Simulation summary

rock-salt InN [Fm-3m]
functional: LAK
mean atomic volume: 13.0 Å³/atom
measured: InN (P63mc): volume = 15.39 Å³/atom (diffraction)

Zr2Ba2N3F3 [P-4m2]
functional: PBE
mean atomic volume: 16.2 Å³/atom

WSn4S2Se8 [P3m1]
functional: rev-vdW-DF2
mean atomic volume: 24.5 Å³/atom

GeSi2N4 [Pm], +0.5% uniaxial strain along [010]
functional: GFN1-xTB (tight binding)
mean atomic volume: 11.8 Å³/atom

zinc blende ZnTe, -2% (110) biaxial strain
functional: PBE
mean atomic volume: 28.8 Å³/atom
measured: unstrained ZnTe (F-43m): volume = 28.22 Å³/atom (diffraction)

GeSiN2O [Cm], -2% [100] uniaxial strain
functional: PET-OMat-S (machine-learned potential)
mean atomic volume: 12.9 Å³/atom

ordered HgBr0.5I0.5 [I4mm]
functional: LDA
mean atomic volume: 30.2 Å³/atom

AgInSn2 [P-6m2], -1% uniaxial strain along [11-20]
functional: PET-OMat-S (machine-learned potential)
mean atomic volume: 27.0 Å³/atom

rhombohedral TiBaO3
functional: r²SCAN
mean atomic volume: 13.0 Å³/atom
measured: volume = 12.83 Å³/atom (diffraction)

VNbO4 [Cmmm]
functional: PET-OMat-S (machine-learned potential)
mean atomic volume: 11.6 Å³/atom

HfGeSi4N8 [R3m]
functional: GFN1-xTB (tight binding)
mean atomic volume: 9.7 Å³/atom

TiPbLi2Se4 [Pmm2]
functional: PBEsol
mean atomic volume: 21.8 Å³/atom

Al12As9SbP2 [Pm], +2.4% (010) biaxial strain
functional: PBE
mean atomic volume: 24.4 Å³/atom

Sn2CuAg5 [Pmm2], -1.5% [100] uniaxial strain
functional: r²SCAN
mean atomic volume: 18.0 Å³/atom

wurtzite InSb [P6_3mc]
functional: PBEsol
mean atomic volume: 34.5 Å³/atom
measured: InSb (F-43m): volume = 34.12 Å³/atom (diffraction)

Hg [R-3m]
functional: PBEsol
mean atomic volume: 24.5 Å³/atom
measured: Hg (P21/c): volume = 45.13 Å³/atom (diffraction)